First-principles data

CuAu-ordered GaAs₀.₅P₀.₅ was studied in PET-OMat-S (machine-learned potential), where its cell volume per atom equals 22.3 Å³/atom.
HfZrO4 (P-4m2) (+1% biaxial strain in the (110) plane) was studied in MACE-MPA-0 (machine-learned potential), where its cell volume per atom equals 11.7 Å³/atom.
Within DFT-PBEsol, Ga₂Al₃P₄As (R3m, rhombohedral) is found to have a cell volume per atom of 20.8 Å³/atom.
Within DFT (LDA), lead hafnium oxide (PbHfO₃) (P4mm, tetragonal) is found to have a cell volume per atom of 13.8 Å³/atom. In experiments on PbHfO3 (Pbam), the volume is 14.10 Å³/atom (100 K, diffraction).
Within DFT-PBEsol, W3Nb4 (R-3m) is found to have a cell volume per atom of 17.2 Å³/atom.
anatase HfO₂ was studied in DFT-PBEsol, where its cell volume per atom equals 13.8 Å³/atom. As measured, HfO2 (P21/c) has a volume of 11.53 Å³/atom (diffraction).
Within PET-OMAD-S (machine-learned potential), wurtzite ZnS (P6₃mc, hexagonal) (ε_[11̄00] = +3%, uniaxial) is found to have a cell volume per atom of 19.5 Å³/atom. Experimentally, unstrained ZnS (P63mc) has a volume of 19.81 Å³/atom (diffraction).
Within DFT-PBEsol, intermetallic Ni₂AgSn (Fm3̄m, cubic) is found to have a cell volume per atom of 14.1 Å³/atom.
W₂CSi (R3̄m, rhombohedral) was studied in r2SCAN+rVV10, where its cell volume per atom equals 12.6 Å³/atom.
Within MACE-MPA-0 (machine-learned potential), ordered Al₀.₅Ga₁.₅O₃ (Cm, monoclinic) is found to have a cell volume per atom of 10.7 Å³/atom.
Within DFT-r2SCAN, phosgenite-type Pb₂CO₃Br₂ is found to have a cell volume per atom of 20.0 Å³/atom. As measured, it has a volume of 19.67 Å³/atom (diffraction).
HgZnS2 (R3m) (at 2 GPa) was studied in Stillinger-Weber (force field), where its cell volume per atom equals 21.8 Å³/atom.
intermetallic Ni₂RhAl₃ (P4/mmm, tetragonal) was studied in DFT-PBE, where its cell volume per atom equals 12.6 Å³/atom.
Within DFT-PBEsol, wurtzite AlAs (P6₃mc, hexagonal) is found to have a cell volume per atom of 23.0 Å³/atom. Experimentally, AlAs (F-43m) has a volume of 22.67 Å³/atom (diffraction).
Within SevenNet-0 (machine-learned potential), lead zirconium titanium oxide (Pb₂ZrTiO₆) (R3m, rhombohedral) is found to have a cell volume per atom of 14.0 Å³/atom.
Within GFN1-xTB (tight binding), platinum antimonide (Pt₇Sb) (Fm3̄m, cubic) is found to have a cell volume per atom of 15.8 Å³/atom.
Within DFT-PBE, lanthanum rhenium oxide (La₃Re₂O₁₀) (C2/m, monoclinic) (-1.5% equibiaxial strain in (001)) is found to have a cell volume per atom of 13.5 Å³/atom. When unstrained La3Re2O10 (C2/m) is measured, the volume is 13.31 Å³/atom (diffraction).
K3CoF6 (Fm-3m) was studied in PET-OMat-S (machine-learned potential), where its cell volume per atom equals 16.7 Å³/atom.
Within DFT-PBE, calcium magnesium rubidium fluoride (CaMgRb₂F₆) (Fm3̄m, cubic) (ε_[001] = +1%, uniaxial) is found to have a cell volume per atom of 16.1 Å³/atom.
Within PET-OMat-S (machine-learned potential), InAlPSb (R3m, rhombohedral) (-2.4% equibiaxial strain in (0001)) is found to have a cell volume per atom of 27.1 Å³/atom.
Ge₇C (Cm, monoclinic) was studied in GFN1-xTB (tight binding), where its cell volume per atom equals 21.3 Å³/atom.
Within PET-MAD-S 1.6 (machine-learned potential), MgInP₂C₂ (Pmm2, orthorhombic) is found to have a cell volume per atom of 17.1 Å³/atom.
ordered Hf₀.₅Zr₀.₅S₂ (P2/m, monoclinic) (+2% equibiaxial strain in (100)) was studied in SevenNet-0+D3(BJ) (machine-learned potential), where its cell volume per atom equals 22.1 Å³/atom.
HfSiO₄ (P2₁, monoclinic) was studied in DFT-PBEsol, where its cell volume per atom equals 20.8 Å³/atom. As measured, HfSiO4 (I41/amd) has a volume of 10.73 Å³/atom (diffraction).